Computed values

Na3Y2AcS6 (C2/m, #12) | r2SCAN | volume: 24.3 Å³ per atom
Rb2HfH6 (Ama2, #40) | r2SCAN | volume: 14.2 Å³ per atom
Ba6As2PO (P2_1/c, #14) | r²SCAN+rVV10 | volume: 34.2 Å³ per atom
Hg2SiS4 (I-42m, #121) | r²SCAN+rVV10 | volume: 24.2 Å³ per atom
YCu2Sn2 (C2/m, #12) | r2SCAN | volume: 20.3 Å³ per atom
Cr3Ni12In (P4/mmm) | r2SCAN | volume: 11.4 Å³ per atom
BaMoOF4 (Pbcm, #57) | r²SCAN+U | volume: 14.9 Å³ per atom
SrCr2O4 (Pnma, #62) | r²SCAN+U | volume: 11.0 Å³ per atom [experiment: SrCr2O4 (Pmmn): volume 12.51 Å³/atom (diffraction)]
Eu2TbPuO6 (C2/m, #12) | r2SCAN | volume: 15.3 Å³ per atom
SrPd2SnP (P4/nmm) | r2SCAN | volume: 20.2 Å³ per atom
Sr3CoMn2O9 (C2/m, #12) | r²SCAN+U | volume: 11.3 Å³ per atom
Rb3U2O7 (Cmcm, #63) | r²SCAN+U | volume: 17.9 Å³ per atom
SrCoGa6 (P4/mmm, #123) | r2SCAN | volume: 18.2 Å³ per atom
MgAl2O4 (R3m) | r2SCAN | volume: 9.4 Å³ per atom [experiment: MgAl2O4 (Fd-3m): volume 9.42 Å³/atom (diffraction)]
Pt3Ag (P4/mmm) | r2SCAN | volume: 15.7 Å³ per atom [experiment: Pt3Ag (Pm-3m): volume 14.83 Å³/atom (diffraction)]
Cs2KInAs2 (Ibam, #72) | r²SCAN+rVV10 | volume: 35.9 Å³ per atom